Compound & Symmetry & observed & Method & Lattice constant a [Å] & b lattice parameter [Å] & Unit-cell parameter c [Å] \\
\hline
cerium tritelluride (CeTe$_3$) & Cmcm, orthorhombic & b = 26.02 Å (single crystal, X-ray diffraction, on the paper's own axes) & r2SCAN & 4.414 & 26.705 & 4.413 \\